Relaxed structures from a DFT study of Si on O's site in MgAl2O4 (Fd-3m)

They can include metastable forms and reference structures, such as a clean host or a free molecule. Learned potentials proposed many of the starting structures, and made any amorphous part.

A periodic cell (Al24Mg12O47Si, charge +2), relaxed in DD-RSH-CAM with forces of up to 0.13 eV/Å left:
84
Lattice="-8.0847 -4.0424 4.0424 -4.0424 4.0424 8.0847 -4.0424 8.0847 -4.0424" pbc="T T T"
Al -4.075 6.06 -1.98
O -6.005 6.136 -1.85
O -9.971 3.864 -0.276
O -4.151 6.194 -0.085
O -5.971 7.973 -0.061
Al -2.042 2.052 -0.002
Al -8.116 4.082 -0.043
Al -6.067 6.081 0.015
O -3.933 1.911 0.13
O -6.232 4.16 0.22
O -7.959 5.994 0.181
Mg -11.607 4.546 0.519
Mg -7.062 1.03 1.035
Mg -7.079 9.138 0.99
O -3.948 0.11 1.92
O -10.232 1.902 1.896
O -2.152 1.899 1.921
O -8.324 4.322 1.946
Al -10.099 0.014 2.03
Al -4.024 2.021 2.035
O -6.126 5.948 1.963
O -8.188 -0.091 2.142
Al -2.089 -0.019 2.057
O -5.97 2.183 2.148
O -4.112 3.937 2.143
Al -5.925 4.065 2.051
Si -9.981 5.081 2.145
Al -7.892 6.252 2.113
O -12.403 3.866 2.156
O -8.198 8.051 2.164
Mg -4.985 7.128 3.042
Mg -5.072 -1.036 3.058
Mg -9.071 2.848 3.056
O -10.179 4.326 3.799
O -8.244 -1.898 3.885
O -9.987 -0.091 3.941
O -4.174 2.158 3.932
O -5.96 3.952 3.916
O -9.964 8.049 3.929
Al -6.062 2.029 4.032
Al -12.171 4.082 4.011
O -8.117 6.304 4.012
Al -8.066 -0.038 4.063
Al -4.027 4.053 4.055
Al -8.045 8.178 4.084
O -6.162 8.241 4.14
O -6.157 0.099 4.195
O -7.947 1.876 4.182
O -11.947 5.994 4.169
Al -10.015 6.25 4.235
O -7.964 10.093 4.164
Mg -11.137 9.138 5.049
Mg -11.095 1.03 5.067
Mg -7.057 5.079 5.073
O -6.201 1.932 5.928
O -11.906 4.159 5.896
O -7.933 0.099 5.972
O -3.93 4.16 5.975
O -10.164 5.947 6.002
O -7.988 8.241 5.967
Al -6.051 0.106 6.077
Al -8.096 2.028 6.067
O -13.977 6.135 6.122
Al -12.113 6.08 6.06
O -9.98 2.182 6.161
O -8.214 3.951 6.17
Al -10.077 4.065 6.209
O -5.959 6.216 6.17
O -12.188 7.972 6.156
Mg -5.119 3.005 7.01
Mg -9.07 -1.036 7.057
Mg -9.086 7.128 7.143
O -8.196 2.157 7.955
O -9.985 3.935 8.019
O -12.213 6.192 7.976
Al -10.093 2.02 8.107
Al -8.073 4.052 8.104
Al -14.107 6.059 8.053
O -10.21 0.11 8.18
O -11.998 1.912 8.196
O -6.154 4.161 8.199
Al -10.072 -0.02 10.039
O -10.208 1.897 9.977
Al -12.131 2.051 10.087

A periodic cell (Al24Mg12O47Si, charge +1, net moment 3 μB), relaxed in DD-RSH-CAM:
84
Lattice="-8.0847 -4.0424 4.0424 -4.0424 4.0424 8.0847 -4.0424 8.0847 -4.0424" pbc="T T T"
Al -2.036 4.063 -2.026
Al -4.049 6.064 -1.984
Al -6.072 8.085 -1.968
O -5.945 6.174 -1.887
O -9.978 3.903 -0.134
O -4.133 6.186 -0.094
O -5.93 7.976 -0.081
Al -2.044 2.067 -0.005
Al -8.057 4.058 0.025
Al -6.016 6.064 0.002
O -3.904 1.888 0.128
O -6.133 4.169 0.133
O -7.89 5.966 0.124
Mg -11.822 4.378 0.314
Mg -7.057 1.029 1.035
Mg -7.052 9.111 1.015
Si -10.36 5.789 1.777
O -3.904 0.103 1.92
O -10.238 1.917 1.9
O -2.131 1.91 1.925
O -7.887 4.162 1.925
O -6.1 5.969 1.934
Al -4.015 2.021 2.048
Al -6.007 4.041 2.021
Al -7.906 6.084 2.033
O -8.221 -0.09 2.114
O -5.913 2.148 2.129
O -8.226 7.992 2.136
O -12.271 3.903 2.159
O -4.125 3.926 2.154
Mg -9.132 3.096 3.006
Mg -5.058 -1.021 3.078
Mg -5.019 7.095 3.083
O -8.259 -1.876 3.879
O -10.023 -0.09 3.917
O -5.93 3.943 3.942
O -8.219 6.2 3.919
O -10.001 7.992 3.912
Al -8.111 0.033 4.027
Al -6.099 2.052 3.992
O -4.16 2.149 3.962
Al -8.099 8.114 4.039
O -6.204 0.178 4.118
O -8.013 1.949 4.125
Al -4.028 4.039 4.053
Al -12.112 4.058 4.08
O -6.215 8.227 4.14
O -7.991 10.118 4.146
O -12.014 5.966 4.247
Al -10.104 6.084 4.232
O -10.212 4.161 4.251
Mg -11.103 1.029 5.08
Mg -7.086 5.056 5.051
Mg -11.123 9.111 5.085
O -8.019 0.178 5.933
O -6.248 1.933 5.89
O -7.997 8.227 5.923
Al -6.098 0.141 6.039
Al -8.146 2.052 6.039
O -12.004 4.169 6.005
O -10.204 5.969 6.038
Al -10.117 4.041 6.131
O -3.926 4.169 6.084
Al -12.136 6.064 6.122
Al -14.106 8.085 6.065
O -10.008 2.148 6.225
O -8.195 3.943 6.208
O -14.025 6.174 6.193
O -5.987 6.208 6.151
O -12.219 7.976 6.208
Mg -5.179 2.954 6.959
Mg -9.06 -1.021 7.08
Mg -9.055 7.095 7.119
O -8.176 2.148 7.977
O -9.984 3.926 8.013
O -12.231 6.186 8.004
Al -10.09 2.021 8.123
Al -8.084 4.039 8.11
Al -14.121 6.064 8.089
O -10.218 0.102 8.233
O -12.01 1.888 8.234
O -6.054 4.169 8.212
O -10.213 1.91 10.006
Al -12.143 2.067 10.094

A periodic cell (Al24Mg12O47Si, net moment 2 μB), relaxed in DD-RSH-CAM with forces of up to 0.20 eV/Å left:
84
Lattice="-8.0847 -4.0424 4.0424 -4.0424 4.0424 8.0847 -4.0424 8.0847 -4.0424" pbc="T T T"
Al -4.051 6.056 -1.98
Al -6.088 8.06 -1.975
O -5.964 6.15 -1.877
O -9.953 3.849 -0.203
O -4.139 6.173 -0.082
O -5.942 7.965 -0.08
Al -2.049 2.051 -0.022
Al -8.065 4.055 0.017
Al -6.027 6.06 0.009
O -3.914 1.888 0.12
O -6.135 4.162 0.132
O -7.894 5.959 0.12
Mg -11.676 4.484 0.449
Mg -7.049 1.022 1.028
Mg -7.043 9.115 0.998
Si -10.32 5.842 1.804
O -3.923 0.093 1.92
O -10.222 1.922 1.902
O -2.137 1.896 1.914
O -7.887 4.153 1.92
O -6.112 5.965 1.935
Al -10.105 0.027 2.019
Al -4.02 2.014 2.038
Al -6.018 4.041 2.018
O -8.209 -0.093 2.108
O -5.914 2.144 2.125
O -4.127 3.924 2.145
Al -7.939 6.116 2.064
O -12.328 3.849 2.172
O -8.16 8.048 2.171
Mg -9.128 3.104 2.997
Mg -5.074 -1.044 3.09
Mg -5.022 7.097 3.067
O -8.296 -1.886 3.828
O -10.017 -0.093 3.915
O -4.153 2.142 3.943
O -5.926 3.936 3.935
Al -8.094 0.012 4.03
Al -6.089 2.043 4
Al -4.023 4.032 4.045
O -8.155 6.235 3.97
O -9.954 8.048 3.964
O -6.194 0.179 4.115
O -8 1.947 4.125
Al -12.108 4.055 4.059
Al -8.066 8.135 4.058
O -10.205 4.153 4.238
O -12.005 5.959 4.23
Al -10.06 6.116 4.185
O -6.178 8.233 4.153
O -7.963 10.101 4.161
Mg -11.097 1.022 5.076
Mg -7.074 5.044 5.051
Mg -11.126 9.115 5.081
O -8.009 0.179 5.93
O -6.22 1.935 5.904
O -7.971 8.233 5.947
Al -8.125 2.043 6.036
O -11.993 4.162 5.99
O -3.922 4.153 6.017
O -10.19 5.965 6.013
Al -14.1 8.06 6.037
Al -6.042 0.12 6.083
Al -10.107 4.041 6.106
Al -12.115 6.06 6.098
O -5.991 6.209 6.134
O -9.999 2.144 6.211
O -8.189 3.936 6.198
O -14.002 6.15 6.161
O -12.205 7.965 6.183
Mg -5.131 2.969 6.994
Mg -9.035 -1.044 7.05
Mg -9.058 7.097 7.103
O -8.181 2.142 7.971
O -9.98 3.924 7.998
O -12.207 6.173 7.985
Al -10.087 2.014 8.104
Al -8.079 4.032 8.102
Al -14.105 6.056 8.073
O -10.204 0.093 8.202
O -12.004 1.888 8.21
O -6.108 4.153 8.203
O -10.211 1.896 9.988
Al -12.147 2.051 10.075

A periodic cell (Al24Mg12O47Si, charge -1, net moment 1 μB), relaxed in DD-RSH-CAM with forces of up to 0.14 eV/Å left:
84
Lattice="-8.0847 -4.0424 4.0424 -4.0424 4.0424 8.0847 -4.0424 8.0847 -4.0424" pbc="T T T"
Al -4.054 6.057 -1.987
Al -6.09 8.052 -1.977
O -5.967 6.148 -1.881
O -9.954 3.843 -0.217
O -4.144 6.173 -0.082
O -5.946 7.958 -0.08
Al -2.049 2.044 -0.03
Al -8.056 4.05 0.017
Al -6.031 6.056 0.008
O -3.911 1.887 0.121
O -6.106 4.163 0.106
O -7.887 5.938 0.11
Mg -11.616 4.542 0.508
Mg -7.054 1.037 1.047
Mg -7.047 9.105 1.003
Si -10.276 5.877 1.847
O -3.924 0.088 1.933
O -10.226 1.933 1.898
O -2.13 1.892 1.909
O -7.812 4.098 1.896
O -6.11 5.953 1.932
Al -10.112 0.033 2.013
Al -4.009 2.01 2.042
Al -5.988 4.037 1.996
O -8.225 -0.093 2.097
O -5.884 2.157 2.105
O -4.103 3.929 2.141
Al -7.956 6.066 2.098
O -12.341 3.843 2.17
O -8.138 8.043 2.181
Mg -9.175 3.212 2.949
Mg -5.103 -1.051 3.134
Mg -5.04 7.087 3.077
O -8.312 -1.892 3.812
O -10.028 -0.093 3.9
O -4.142 2.144 3.938
O -5.907 3.939 3.93
Al -8.105 0.036 4.02
O -6.232 0.247 4.034
Al -6.108 2.066 3.984
Al -4.009 4.026 4.044
O -8.102 6.235 4.022
O -9.943 8.043 3.987
O -8.024 2.009 4.101
Al -12.107 4.05 4.068
Al -8.073 8.127 4.051
O -12.014 5.938 4.238
Al -10.027 6.066 4.169
O -6.174 8.24 4.158
O -7.964 10.092 4.16
O -10.229 4.099 4.312
Mg -11.078 1.037 5.07
Mg -7.057 5.018 5.067
Mg -11.122 9.106 5.078
O -8.091 0.247 5.893
O -6.226 1.931 5.899
Al -6.079 0.086 6.047
Al -8.141 2.066 6.017
O -3.926 4.143 5.999
O -12.018 4.163 6.018
O -10.192 5.954 6.015
Al -14.101 8.052 6.034
O -7.966 8.24 5.951
Al -10.129 4.037 6.136
Al -12.117 6.056 6.093
O -5.995 6.205 6.129
O -10.02 2.157 6.24
O -8.195 3.94 6.217
O -14.006 6.147 6.157
O -12.205 7.958 6.179
Mg -8.99 -1.051 7.022
Mg -5.123 2.961 7.002
Mg -9.047 7.088 7.084
O -8.186 2.144 7.982
O -9.983 3.929 8.021
O -12.206 6.172 7.981
Al -10.083 2.01 8.115
Al -8.081 4.026 8.115
Al -14.111 6.057 8.07
O -10.191 0.088 8.201
O -12.003 1.887 8.214
O -6.126 4.143 8.199
O -10.216 1.891 9.994
Al -12.154 2.044 10.075

A periodic cell (Al24Mg12O47Si, charge -2), relaxed in DD-RSH-CAM:
84
Lattice="-8.0847 -4.0424 4.0424 -4.0424 4.0424 8.0847 -4.0424 8.0847 -4.0424" pbc="T T T"
Al -4.045 6.057 -1.994
Al -6.092 8.04 -1.977
O -5.94 6.142 -1.897
O -9.956 3.837 -0.215
O -4.138 6.164 -0.082
O -5.944 7.944 -0.084
Al -2.049 2.032 -0.031
Al -8.046 4.046 0.007
O -7.812 5.903 0.023
Al -6.008 6.035 -0.013
O -3.909 1.881 0.122
O -6.066 4.14 0.097
Mg -11.561 4.595 0.564
Mg -7.026 9.118 0.988
Mg -7.052 1.036 1.06
O -3.927 0.08 1.947
O -10.217 1.938 1.907
O -2.124 1.884 1.904
O -7.799 4.072 1.863
Si -10.26 5.942 1.862
O -6.123 5.95 1.917
Al -10.11 0.032 2.014
Al -4.005 2 2.046
Al -5.985 4.037 1.98
Al -7.993 6.081 2.031
O -8.229 -0.098 2.097
O -5.875 2.164 2.098
O -4.095 3.932 2.141
O -12.339 3.837 2.168
O -8.109 8.108 2.195
Mg -9.192 3.265 2.932
Mg -5.066 7.067 3.086
Mg -5.156 -1.109 3.249
O -8.318 -1.903 3.806
O -10.027 -0.098 3.896
O -4.138 2.146 3.933
O -5.905 3.947 3.921
Al -8.109 0.055 4.015
O -6.261 0.286 4.002
Al -6.118 2.083 3.976
Al -3.997 4.02 4.037
O -8.108 6.252 4.017
O -9.931 8.11 4.013
O -8.034 2.055 4.091
Al -12.118 4.046 4.078
Al -10.096 6.078 4.13
Al -8.073 8.123 4.052
O -6.165 8.239 4.174
O -7.947 10.093 4.177
O -10.261 4.073 4.324
O -12.1 5.904 4.311
Mg -7.075 5.026 5.049
Mg -11.065 1.036 5.073
Mg -11.137 9.119 5.099
O -8.12 0.285 5.866
O -6.228 1.947 5.897
Al -8.148 2.084 6.006
O -3.927 4.133 5.982
O -10.208 5.95 6.001
Al -14.102 8.04 6.033
O -7.951 8.239 5.959
Al -6.056 0.102 6.074
Al -10.145 4.037 6.139
O -12.027 4.14 6.057
Al -12.137 6.035 6.116
O -5.998 6.195 6.127
O -10.026 2.163 6.249
O -8.204 3.947 6.22
O -14.021 6.141 6.184
O -12.209 7.944 6.18
Mg -8.88 -1.107 6.971
Mg -5.105 2.955 7.019
Mg -9.039 7.067 7.058
O -8.192 2.147 7.986
O -9.984 3.932 8.029
O -12.206 6.164 7.986
Al -10.078 2.001 8.119
Al -8.087 4.02 8.128
Al -14.118 6.057 8.079
O -10.178 0.08 8.197
O -12.002 1.881 8.215
O -6.142 4.134 8.197
O -10.221 1.884 10
Al -12.156 2.032 10.075

A periodic cell (Al24Mg12O47Si, charge +5, atomic moments summing to 0.4 μB), relaxed in r2SCAN:
84
Lattice="-8.0847 -4.0424 4.0424 -4.0424 4.0424 8.0847 -4.0424 8.0847 -4.0424" pbc="T T T"
Al -2.046 4.032 -1.986
Al -4.045 6.04 -1.953
Al -6.059 8.172 -1.917
O -6.142 6.174 -1.829
O -4.115 6.14 -0.078
O -10.056 4.245 -0.044
O -5.953 7.966 -0.034
O -3.953 1.928 0.131
Al -2.134 2.062 0.051
Al -8.109 4.024 0.086
O -6.245 4.243 0.145
Al -5.922 6.087 0.065
O -8.354 6.023 0.154
Mg -11.932 4.281 0.456
Mg -7.107 9.085 1.037
Mg -7.071 1.005 1.065
O -3.876 0.19 1.901
O -10.244 1.888 1.918
O -2.123 1.969 1.942
O -8 4.217 1.944
O -6.18 6 1.905
Al -4.051 2.05 2.074
Al -6.061 4.071 2.056
Al -7.987 6.077 2.077
O -8.259 7.93 2.144
O -8.225 -0.115 2.16
O -5.961 2.172 2.152
O -12.28 3.883 2.242
O -4.16 3.967 2.168
Mg -4.193 -1.616 2.259
Mg -9.132 3.058 3.028
Mg -5.028 7.065 3.073
O -10.015 7.831 3.824
O -8.277 6.126 3.912
O -7.9 -1.916 3.978
Si -6.088 -1.903 4.014
O -9.979 -0.143 3.969
Al -6.071 2.125 4.003
O -4.175 2.166 3.989
O -5.951 4.003 3.973
Al -8.109 8.042 4.05
Al -8.129 0.051 4.054
O -7.947 1.903 4.117
Al -12.112 4.059 4.102
Al -4.037 4.065 4.066
O -6.18 -0.171 4.175
O -10.209 4.171 4.216
O -12.002 5.979 4.227
O -6.239 8.143 4.166
O -8.011 10.133 4.176
Al -10.118 6.015 4.258
Mg -10.998 8.895 4.99
Mg -11.082 0.992 5.099
Mg -7.104 5.077 5.099
O -6.21 1.861 5.866
O -8.056 8.203 5.936
O -7.979 0.13 5.969
Al -6.09 0.059 6.047
Al -8.1 2.028 6.031
O -12.011 4.16 6.014
Al -10.111 4.04 6.134
O -3.916 4.205 6.071
O -10.233 5.977 6.078
Al -12.153 6.052 6.14
Al -14.157 8.056 6.078
O -9.957 2.128 6.197
O -8.153 3.904 6.242
O -14.07 6.206 6.263
O -5.947 6.167 6.252
O -12.263 8.073 6.252
Mg -5.183 2.979 6.919
Mg -9.076 -0.995 7.117
Mg -9.128 7.13 7.171
Al -10.097 2.035 8.03
O -9.994 3.913 8.022
O -12.311 6.214 8.048
Al -8.102 4.097 8.108
Al -14.163 5.941 8.127
O -8.174 2.144 8.185
O -5.973 4.217 8.24
O -10.196 0.171 8.28
O -11.958 1.934 8.266
Al -12.175 2.067 10.091
O -10.162 1.981 10.329
